Calculated properties

Ni3In2Bi2 (space group C2/m)
functional: GGA-PBEsol
density of states within about 0.2 eV of the Fermi level: 0.532 states/eV per atom

CoVSi (space group Pnma)
functional: GGA-PBEsol
density of states within about 0.4 eV of the Fermi level: 0.750 states/eV per atom

WS2 (space group Pmn21), sheet, 1 layer
functional: rev-vdW-DF2
remark: doubtful
work function: 5.8 eV
experimental value: WS2 (2H monolayer, P63/mmc): work function = 4.2 eV (monolayer, UPS)

PtSc2 (space group Pnma), (001) face, 12.4 Å film
functional: GGA-PBEsol
remark: doubtful: it includes the strain energy of another functional's geometry
surface energy: 1.5 J/m2

HfSi2GeO8 (space group P-1)
functional: r²SCAN
mean electron mass: 0.50 m_e

antimony(III) sulfide (space group R-3m), 2D form, 1 layer
functional: PBE+D3
electron affinity: 5.2 eV

Re3MoS4Te4 (space group R3m), neutral V(S) center (next to 1 Mo and 2 Re), 24-atom cell, from the pure elements
functional: PW91
remark: doubtful: it includes the strain energy of another functional's geometry
defect formation energy: 3.9 eV

Ga2Al3Sb5 (space group C2)
functional: r²SCAN
lattice constant a: 13.77 Å
lattice constant b: 6.164 Å
lattice constant c: 9.734 Å

Sn2TiS6 (space group P-3m1), Sb(Sn) center, 1 in 8
functional: rev-vdW-DF2
substitution energy: 0.9 eV

ordered InSe0.5S0.5 (space group R3m)
functional: r²SCAN+D3(BJ)
remark: doubtful: it includes the strain energy of another functional's geometry
energy of formation: -0.7 eV/atom

fcc nickel
functional: LDA (VWN)
net moment: 0.6 μB/atom
experimental value: saturation moment per atom = 0.62 μB (fcc)

Ta2W2MoN5 (space group P3m1), neutral N vacancy (site 4 of 5), 40-atom cell
functional: GGA-PBEsol
density of states within about 0.4 eV of the Fermi level: 0.384 states/eV per atom

InY2AlN4 (space group P3m1), (11-20) surface, 3.6 Å film
functional: GGA-PBEsol
ionization energy: 3.8 eV

Si2GeC (space group P-4m2)
functional: GFN1-xTB (tight binding)
density of states within about 0.4 eV of the Fermi level: 0.111 states/eV per atom
shear modulus (Hill average): 65.81 GPa
Young's modulus (Hill average): 168.0 GPa
Poisson's ratio (Hill average): 0.276
longitudinal speed of sound in a polycrystal: 7.707 km/s
transverse speed of sound in a polycrystal: 4.285 km/s

ReMo2S6 (space group Cm)
functional: r²SCAN+rVV10
volume: 18 Å³/atom

TaSbO5 (space group Pm)
functional: DFT-LDA
volume: 14 Å³/atom

Al3GaAs4 (space group P-43m)
functional: GFN1-xTB (tight binding)
volume: 22 Å³/atom

C49 titanium disilicide (space group Cmcm), (001) face, 5.3 Å film
functional: DFT-LDA
density of states within about 0.2 eV of the Fermi level: 0.466 states/eV per atom

Ge2Si5 (space group R3m), B substituting for Si (site 3 of 10), 1 in 30
functional: SevenNet-l3i5 (machine-learned potential)
substitution energy: 0.5 eV

ScBaGeSi, (010)-oriented slab, about 8 Å thick (on the ordered crystal's own axes), with Pb for the outermost Ge
functional: GGA-PBE
work function: 3.1 eV

Fe4CoMnO8 (space group F-43m)
functional: GGA-PBE
net moment: 0.9 μB/atom
experimental value: Co0.5Mn0.5Fe2O4 (Fd-3m): saturation moment per atom = 0.53 μB (nanostructure, 4.2 K, VSM to 12 T)

CuMgAs (space group P4/nmm), (001) face, 18.7 Å film
functional: rev-vdW-DF2
density of states within about 0.2 eV of the Fermi level: 0.081 states/eV per atom

ordered Al0.75Ga0.25Sb (space group P-43m)
functional: GGA-PBEsol
shear modulus (Hill average): 29.35 GPa
Young's modulus (Hill average): 74.44 GPa
energy of mixing from GaSb and AlSb in the F-43m structure: 3.070 meV/atom
Poisson's ratio (Hill average): 0.268
Vickers hardness (empirical estimate): 4.432 GPa
longitudinal speed of sound in a polycrystal: 4.517 km/s

NbTi3N4 (space group I4/mmm), (100) face, 4.3 Å film
functional: optB88-vdW
remark: doubtful: it includes the strain energy of another functional's geometry
surface energy: 1.6 J/m2